DFT results

Compound  Symmetry  System  Method  Remark  Highest-frequency Γ mode without LO–TO splitting [cm⁻¹]  measured
Ti2Ta3C3Sn2  P3m1  -  PET-OMat-S (machine-learned potential)  without LO-TO splitting  663  -
MnCo3PbGe3  R3  -  MACE-MPA-0 (machine-learned potential)  without LO-TO splitting  250  -
wurtzite cadmium(II) sulfide  -  +1% biaxial strain in the (0001) plane  DFT-PBEsol  without LO-TO splitting  292  CdS (F-43m): highest zone-centre phonon = 246 cm⁻¹ (film, 4.1 nm, 100 K, in situ resonant Raman)
ordered Si0.375Ge0.625  Pmm2  -  DFT-r2SCAN  without LO-TO splitting  469  -
Ti5SiN8  R-3m  -  PET-MAD-S 1.6 (machine-learned potential)  without LO-TO splitting  834  -
Sn2Ge2SSe3  R-3m  -  PET-MAD-S 1.6 (machine-learned potential)  without LO-TO splitting  223  -
PbMgSSe  R3m  -  BLYP  without LO-TO splitting  309  -
PbMg3Se2Te2  R3m  -  PET-MAD-S 1.6 (machine-learned potential)  without LO-TO splitting  288  -
LuYAl2O6  P4/mmm  -  SevenNet-l3i5 (machine-learned potential)  without LO-TO splitting  806  -
CuFeTa2O7  C2  -  MACE-MPA-0 (machine-learned potential)  without LO-TO splitting  812  -
t-zirconium oxide  -  -1% uniaxial strain along [001]  CHGNet 0.3.0 (machine-learned potential)  without LO-TO splitting  596  unstrained ZrO2 (tetragonal, P42/nmc): highest zone-centre phonon = 648 cm⁻¹ (powder, Raman spectroscopy)
Hf3Ru2  P63/m  -  PET-MAD-S 1.6 (machine-learned potential)  without LO-TO splitting  353  -
ordered Hf0.5Zr0.5O2  P-4m2  at 12 GPa  DFT-PBEsol  without LO-TO splitting  704  -
Cs2AgInCl6 double perovskite  Fm-3m  -  DFT-PBEsol  without LO-TO splitting  276  highest zone-centre phonon = 298 cm⁻¹ (powder, Raman spectroscopy)
WMoSe2Te2  P3m1  -  r2SCAN+rVV10  without LO-TO splitting  342  -
Pb6O  P-31c  -  MACE-MPA-0 (machine-learned potential)  without LO-TO splitting  76  -
CaF2-type cobalt disilicide  -  at 10 GPa  DFT-r2SCAN  without LO-TO splitting  382  -
CdCl2 (cadmium(II) chloride)  R-3m  +1.5% shear strain between [1-100] and [0001]  r2SCAN+D3(BJ)  without LO-TO splitting  234  -
HgGaO2  Cmmm  -  SevenNet-l3i5 (machine-learned potential)  without LO-TO splitting  646  -
rocksalt lutetium monobismuthide  -  +0.8% uniaxial strain along [111]  MACE-MPA-0 (machine-learned potential)  without LO-TO splitting  113  -
HfZrN2  P-6m2  -  DFT-PBEsol  without LO-TO splitting  653  -
AuBr  P42/ncm  -  vdW-DF-C09  without LO-TO splitting  246  -
Cu3Co3Ni4  P4mm  -  MACE-MPA-0 (machine-learned potential)  without LO-TO splitting  255  -
Sc2Hf3C4P  R3m  -  MACE-MPA-0 (machine-learned potential)  without LO-TO splitting  624  -